Computed values

Within r2SCAN+rVV10, Ti3SrBa2O9 in P-3m1 is found to have a formation enthalpy of -3.5 eV per atom.
V3TiO8 in Cmmm was studied in DFT-PBEsol, where its near-Fermi-level density of states (DOS, window half-width ≈ 0.4 eV) equals 0.469 states/eV per atom, its spin polarisation near the Fermi level equals 87.87 % and its largest atomic spin magnetic moment equals 0.987 μ_B.
Within DFT (LDA), HfSiO4 in Cmmm (remark: without LO-TO splitting) is found to have a highest Γ-point phonon frequency of 871 cm^-1. Experiment gives HfSiO4 (I41/amd) a highest zone-centre phonon of 1022 cm⁻¹ (powder, Raman spectroscopy).
Within DFT-PBEsol, WBi2O6 in Cmce is found to have an average volume per atom of 13 Å³/atom. In experiments on WBi2O6 (Pca21), the volume is 13.53 Å³/atom (296 K, diffraction).
Al2S3 in Cc was studied in DFT-PBEsol, where its electron effective mass equals 0.50 m0.
Within DFT-r2SCAN, NiKPS4 in P42/mnm (+2% isotropic strain within the (001) plane) is found to have an E(ε) − E(0) of 4.027 meV per atom and a mean in-plane stress (negative in compression) of 1.271 GPa.
CdPb2S2Se in P-3m1 was studied in PET-OMat-S (machine-learned potential), where its average volume per atom equals 26 Å³/atom.
Within DFT-r2SCAN, NbSn2ScO6 in P4/mmm (remark: without LO-TO splitting) is found to have a highest Γ-point phonon frequency of 751 cm^-1.
Within DFT-PBEsol, RuNi in P4/mmm is found to have a near-Fermi-level density of states (DOS, window half-width ≈ 0.2 eV) of 1.356 states/eV per atom, an avg. Fermi velocity vF of 3.748 10⁵ m/s, a G_VRH of 132.2 GPa, a Hill-averaged Young's modulus of 343.6 GPa, a C11 of 437.2 GPa and a C12 of 212.8 GPa.
CoF2 in P42/mnm (-4.5% biaxial strain in the (001) plane, other dimensions held) was studied in DFT-PBEsol, where its largest atomic spin magnetic moment equals 2.533 μ_B and its mean in-plane stress (negative in compression) equals -13.97 GPa. In experiments on unstrained CoF2 (P42/mnm), the ordered moment is 2.57 μB (for Co, at a low temperature).
Within optB88-vdW, Al2FeLaO6 in P4/mmm (remark: doubtful) is found to have a near-Fermi-level density of states (DOS, window half-width ≈ 0.2 eV) of 0.142 states/eV per atom and a spin polarisation near the Fermi level of -85.03 %.
Within DFT-r2SCAN, FeV2O3F3 in P21 is found to have a largest atomic spin magnetic moment of 3.780 μ_B.
IrCoRu in P3m1 was studied in DFT-PBEsol (remark: not the ground state), where its average volume per atom equals 13 Å³/atom.
SnSi11 in Cm (at the lattice parameters of GeSi11) was studied in DFT (LDA), where its theoretical Eg equals 0.2 eV.
Within PET-OMat-S (machine-learned potential), Al2NP in P3m1 (at 15 GPa) is found to have a lowest zone-centre optic mode frequency (negative when imaginary) of 187.1 cm^-1.
Within DFT (LDA), B2 AgF (-2% isotropic strain within the (001) plane) is found to have an average volume per atom of 12 Å³/atom. Experimentally, unstrained AgF (Fm-3m) has a volume of 14.89 Å³/atom (diffraction).